{"formula": "monoclinic Bi2SbAsSeTe5", "sg": "Pm, No. 6", "xc": "HSE06@PBE", "calculated min. direct gap [eV]": 0.305}
{"formula": "rhombohedral Y2O3", "sg": "R-3c, No. 167", "xc": "DFT-LDA", "calculated min. direct gap [eV]": 4.505, "measured": "Y2O3 (Ia-3): band gap 5.5 eV"}
{"formula": "orthorhombic RbC2N3 (100)", "sg": "Pbcm, No. 57", "case": "8.6 Å thick", "xc": "HSE06@PBE", "calculated min. direct gap [eV]": 5.661}
{"formula": "r-BN", "xc": "DFT-LDA", "calculated min. direct gap [eV]": 4.590, "measured": "BN (hexagonal (h-BN), P63/mmc): smallest direct gap 6.4 eV (film, 300 K, photocurrent spectroscopy)"}
{"formula": "rock-salt CaSe", "xc": "DFT (PBE)", "calculated min. direct gap [eV]": 2.992, "measured": "smallest direct gap 4.9 eV (NaCl type, single crystal, 2 K, direct gap at X point)"}
{"formula": "wurtzite InP", "xc": "DFT-LDA", "calculated min. direct gap [eV]": 0.668, "measured": "InP (P63mc): band gap 1.42 eV (nanostructure, 300 K, photoluminescence)"}
{"formula": "monoclinic Hf2ZrS6", "sg": "C2/m, No. 12", "case": "ultrathin sheet, 2-layer-thick film", "xc": "HSE06@PBE", "calculated min. direct gap [eV]": 2.188}
{"formula": "zinc-blende GaN (110)", "case": "7.9 Å thick", "xc": "PBEsol+D3(BJ)", "calculated min. direct gap [eV]": 1.749, "measured": "bulk GaN (zincblende, F-43m): band gap 3.23 eV (298 K)"}